At the PBEsol level, D1a MoNi4 ([110] axis strained uniaxially by -1.5%) shows a calculated band gap of 0.00 eV. When unstrained MoNi4 (I4/m) is measured, the band gap is 0 eV (metallic, no gap).
At the GAM level, K5PtAuO2 in P4/mmm shows a bulk modulus of 21 GPa.